How well do first-principles methods describe C8H8Cu2N8 (P21/c)?

Volume. Calculations give 10.75 Å³/atom with r2SCAN+rVV10. Measurements give 11.31 Å³/atom (203 K, diffraction).